DFT results

Task: estimate the r²SCAN result for delafossite AgScO₂.
Answer: cell volume per atom 13.9 Å³/atom

Task: estimate the GGA-PBEsol result for monoclinic Ta₃Hf₂W₃C₈ in P2/m, #10.
Answer: D_calc 14.72 g/cm3, average nearest-neighbor distance 2.199 Å, a-axis length 5.441 Å, lattice parameter b 3.137 Å, lattice constant c 10.38 Å and lattice parameter β (conventional cell) 100.1 deg

Task: estimate the r²SCAN result for trigonal ZnHg₃S₂Te₂ in P3m1, #156 (remark: without LO-TO splitting).
Answer: highest optical phonon frequency at Γ 301 cm⁻¹

Q: What does GGA-PBEsol give for rhombohedral BiTiPb₂Se₆ in R3̄, #148?
A: The theoretical E_g is 0.00 eV.

Q: What does r²SCAN give for hexagonal PdMnP in P6̄2m, #189 (spins parallel)?
A: The electronic density of states near the Fermi level (within about 0.2 eV) is 0.296 states/eV per atom, the spin polarization near E_F is 43.61 % and the largest single-site spin moment (m_max) is 3.970 μB.

Q: What does LDA give for Ta5W3 in Im-3m?
A: The electronic density of states near the Fermi level (within about 0.2 eV) is 0.936 states/eV per atom.

Task: estimate the WC result for monoclinic Ge₆Si₅C₅ in Cm, #8 (remark: doubtful: it includes the strain energy of another functional's geometry).
Answer: enthalpy of formation 0.48 eV/atom

Task: estimate the PET-OMAD-S (machine-learned potential) result for orthorhombic SnAgCa₄N₂ in Amm2, #38 (+2.4% uniaxial strain along [001]).
Answer: cell volume per atom 20.8 Å³/atom

Q: What does HSE06+D3 give for monoclinic V₂MgO₂F₈ in C2/m, #12 (+1% biaxial strain in the (001) plane)?
A: The theoretical minimum direct energy gap is 5.491 eV, the E_strained − E_unstrained is 0.358 meV atom⁻¹ and the ⟨σ_∥⟩ (tension positive) is 0.796 GPa.

Q: What does rSCAN give for tetragonal Al₄Co₃Pt in P4/mmm, #123?
A: The electronic density of states near the Fermi level (within about 0.2 eV) is 0.290 states/eV per atom.

Task: estimate the vdW-DF2 result for Ga5Al2P3Sb4 in R3m (+3% biaxial strain in the (0001) plane).
Answer: E_strained − E_unstrained 14.70 meV atom⁻¹ and ⟨σ_∥⟩ (tension positive) 2.654 GPa

Task: estimate the GGA-PBEsol result for orthorhombic IrCe₅LaSe₂ in Amm2, #38.
Answer: electronic density of states near the Fermi level (within about 0.2 eV) 2.794 states/eV per atom

Q: What does CHGNet 0.3.0 (machine-learned potential) give for K4InBrCl4 in Cm (-2.4% biaxial strain in the (001) plane)?
A: The cell volume per atom is 32.9 Å³/atom.

Q: What does B3LYP give for monoclinic C₆H₁₁I₃N₂O in P2₁/c, #14?
A: The theoretical minimum direct energy gap is 3.250 eV.

Q: What does GGA-PBEsol give for tetragonal Co₂CdMgTe₄ in I4̄m2, #119?
A: The enthalpy of formation is -0.06 eV/atom.

Task: estimate the r²SCAN+rVV10 result for monoclinic C₈H₅NiS₅ in P2₁, #4.
Answer: cell volume per atom 13.7 Å³/atom
In experiments on C8H5NiS5 (P21), the volume is 14.36 Å³/atom (293 K, diffraction).